We ran PBEsol on KAgPbSe2 (potassium silver lead selenide) in P2/c and found that its conduction-band effective mass is 0.51 m₀.
We ran r2SCAN on Mn2IrCo2PdGa2 in P-4m2 ((001) in-plane biaxial strain of +1.2%) and found that its net spin moment is 1.20 Bohr magnetons per atom.
We ran rev-vdW-DF2 on Sn4S3Se in Amm2 (at 3 GPa) and found that its V/N is 23.2 Å3/atom.
When intermetallic Ti2TaIr in P42/mmc is calculated with PET-MAD-S 1.6 (machine-learned potential), the shear modulus (VRH average) is 64.23 GPa, the polycrystalline Young's modulus (Hill) is 171.1 GPa, the energy relative to the Ama2 phase is 7.63 meV/atom, the Poisson's ratio (Hill) is 0.332, the vL (polycrystal) is 4.605 km/s and the speed of sound (shear waves, polycrystal) is 2.309 km/s.
We ran LDA on Co2AuCu2In in P3m1 (at 4 GPa) and found that its N(E) within ~0.2 eV of EF is 1.095 states/eV per atom, its spin polarization P close to the Fermi level is -58.01 % and its maximum spin magnetic moment on a single atom is 0.974 μ_B.
When BaCaZnSe3 (barium calcium zinc selenide) in P1 (P1 ordering, 67% unlike pairs) is calculated with r2SCAN, the harmonic mean of the directional hole effective masses is 0.541 m₀ and the ΔE relative to the Cmcm configuration is 98.19 meV/atom.
We ran r2SCAN on B-tantalum(V) oxide ((100) in-plane biaxial strain of +1%) (remark: doubtful) and found that its harmonic mean of the directional hole effective masses is 4.254 m₀.
We ran SevenNet-l3i5 (machine-learned potential) on intermetallic Ba3Ga4Sn2 in C2/m (remark: without LO-TO splitting) and found that its ω_max(Γ) is 172 cm⁻¹.
We ran OFR2 on intermetallic Sc2AgMg in Cmcm and found that its N(E) within ~0.2 eV of EF is 0.850 states/eV per atom.
When Co6HfGe4 (cobalt hafnium germanide) in P-6m2 is calculated with vdW-DF2, the V/N is 13.9 Å3/atom.
When BaTiSe3 (barium titanium selenide) in P4mm is calculated with PBEsol+DMFT, the largest long-lived d-shell local moment in the paramagnetic state is 0.010 μ_B, the maximum instantaneous local moment of a d shell is 1.497 μ_B and the effective mass enhancement is 1.051.
When Tl2CdGeS4 in I-42m is calculated with WC, the conduction-band effective mass is 0.41 m₀.
We ran PBEsol on Pd10Au2SeS in I4/mmm (+1% uniaxial strain along [001]) and found that its calculated electronic band gap is 0.00 eV.
We ran PBEsol on Fe2PdAl2B2 (iron palladium aluminum boride) in Cmmm ((001) in-plane biaxial strain of -0.8%) and found that its lattice parameter along the a axis is 2.853 angstrom, its cell length b is 17.76 angstrom, its c-axis length is 2.834 angstrom, its crystallographic density Dx is 6.792 g/cm³, its average nearest-neighbor distance ⟨dNN⟩ is 2.119 angstrom and its min. Pd–1NN distance is 2.618 angstrom.
We ran PBEsol on MnCoNi2 in C2/m and found that its V/N is 10.8 Å3/atom.
We ran r2SCAN on Ti5Ge (titanium germanide) in P-62m and found that its formation energy per atom is -0.24 eV atom⁻¹.
We ran PBEsol on intermetallic Cu7Cd in Fm-3m (uniaxial [001] strain of +1.5%) and found that its N(E) within ~0.2 eV of EF is 0.313 states/eV per atom, its E(ε) − E(0) is 0.565 meV/atom and its uniaxial tensile stress (negative in compression) is 1.067 GPa.
We ran MACE-MPA-0 (machine-learned potential) on GdLaO3 in P63/mmc and found that its formation energy per atom is -3.45 eV atom⁻¹.
When intermetallic Mg2GdPd in I4/mmm is calculated with HSE12s, the V/N is 21.0 Å3/atom.
When Ag3Cd2AsO6 in C2/m is calculated with r2SCAN, the bulk modulus B is 120 GPa.
We ran r2SCAN+SOC on intermetallic IrCoAl2 in P4/mmm (in the IrCoGa2 lattice) and found that its N(E) within ~0.2 eV of EF is 0.254 states/eV per atom, its maximum spin magnetic moment on a single atom is 0.670 μ_B and its highest atom-resolved orbital moment mL in absolute value is 0.019 μ_B.
When C20H8N2S4 in P21 (pressure: 3 GPa) is calculated with rVV10, the lattice parameter along the a axis is 12.55 angstrom, the cell length b is 3.682 angstrom, the c-axis length is 15.31 angstrom, the crystallographic density Dx is 1.902 g/cm³, the average nearest-neighbor distance ⟨dNN⟩ is 1.281 angstrom and the min. S–1NN distance is 1.735 angstrom. In experiments on C20H8N2S4 (P21), a = 12.581 Å (single crystal, 298 K, single-crystal X-ray diffraction, on the paper's own axes).
We ran HLE16 on NaBe2Zn2P3 (sodium beryllium zinc phosphide) in R3m (R3m ordering, 67% unlike pairs) and found that its calculated electronic band gap is 1.10 eV.
We ran LDA on SrPd2O6 (strontium palladium oxide) in P-31m and found that its V/N is 13.2 Å3/atom.